Computed values

Experiment gives NiWO4 (P2/c) a band gap of 2.97 eV (wolframite) and an ordered moment of 2.25 μB (single crystal, for Ni, single-crystal neutron diffraction).
Task: estimate the HISS result for wolframite-type NiWO₄ (remark: not the ground state).
Answer: calculated widest gap in the density of states around EF 4.495 eV, calculated electronic gap between occupied and empty levels 4.495 eV and largest single-site spin moment (m_max) 1.783 Bohr magnetons

Task: estimate the TM result for SrCaPtAu(110) (F4̄3m) (7.6-Å-thick slab) (remark: doubtful: it includes the strain energy of another functional's geometry).
Answer: surface formation energy 0.80 J/m²

Q: What does vdW-DF give for the (11-20) surface of Ba2MgSn6 (P-3m1) (13.9 Å film)?
A: The vacuum work function is 3.58 eV.

Q: What does DFT-HSE06 give for neutral V(S) (3-fold site) in BaScAuS₃ (Cmcm) (36-atom host supercell, chemical potentials taken from the elemental phases) (remark: doubtful: it includes the strain energy of another functional's geometry)?
A: The energy of formation is 1.68 eV.

Q: What does DFT-PBEsol give for Ni₄Fe₄CoPd₅ (Pm)?
A: The average distance from Co to its 12 nearest neighbors is 2.615 angstrom and the average distance from Pd to its 12 nearest neighbors is 2.635 angstrom.

Q: What does DFT-r2SCAN give for As(N) in Ba₄N₂F (R3̄m) (substitution level 1/8)?
A: The density of states within about 0.4 eV of the Fermi energy is 0.260 states/eV per atom.

Task: estimate the HSE12s result for RhPdNiAl(110) (F4̄3m) (8.4-Å-thick slab).
Answer: density of states within about 0.2 eV of the Fermi energy 0.349 states/eV per atom, electron spin polarization in an energy window around EF -2.77 % and largest single-site spin moment (m_max) 1.598 Bohr magnetons

Q: What does SevenNet-l3i5+D3(BJ) (machine-learned potential) give for SiSbTe₃ (R3̄)?
A: The formation enthalpy is -0.11 eV per atom.

Q: What does rVV10 give for Y₂Ga₂ICl₇ (P1)?
A: The average distance from Cl to its 3 nearest neighbors is 2.866 angstrom.

Task: estimate the DFT-HSE06 result for the (100) surface of Ti2Pd2Ag (P4/mbm) (3.7 Å film).
Answer: calculated energy gap 0.00 eV

Q: What does EAM (force field) give for Pt₃Ag₂ (I4/mmm)?
A: The Hill-averaged shear modulus GH is 47.92 GPa, the Hill Young's modulus EH is 130.2 GPa, the single-crystal elastic constant C11 is 273.5 GPa, the single-crystal elastic constant C12 is 115.3 GPa, the single-crystal elastic constant C13 is 125.9 GPa and the single-crystal elastic constant C33 is 158.1 GPa.

Q: What does DFT-PBEsol give for Mn(Ta) in Ta₃Co (Pm3̄n) (substitution level 1/24)?
A: The density of states within about 0.4 eV of the Fermi energy is 0.843 states/eV per atom, the electron spin polarization in an energy window around EF is 1.36 %, the M_tot per cell is 1.51 Bohr magnetons and the largest single-site spin moment (m_max) is 1.432 Bohr magnetons.

Q: What does PBEsol+DMFT give for CoPdPt₇ (Fmm2)?
A: The largest paramagnetic-state d-shell local moment at long times is 1.779 Bohr magnetons and the highest instantaneous on-site magnetic moment of the d electrons is 1.990 Bohr magnetons.

Q: What does rev-vdW-DF2 give for Cu substituting for Pd (10-fold site) in Pd5S2 (P-1) (1 in 20) (remark: doubtful: it includes the strain energy of another functional's geometry)?
A: The substitutional energy is 0.07 eV.

Q: What does SevenNet-0 (machine-learned potential) give for a neutral Sb vacancy (next to 2 Sc and 4 Y) in Y5Sc3Sb8 (R-3m) (32-atom cell, from the pure elements)?
A: The energy of formation is 2.59 eV.

Task: estimate the DFT-HSE06 result for Zr₆C₅(110) (C2/m) (14.2-Å-thick slab).
Answer: vacuum work function 2.54 eV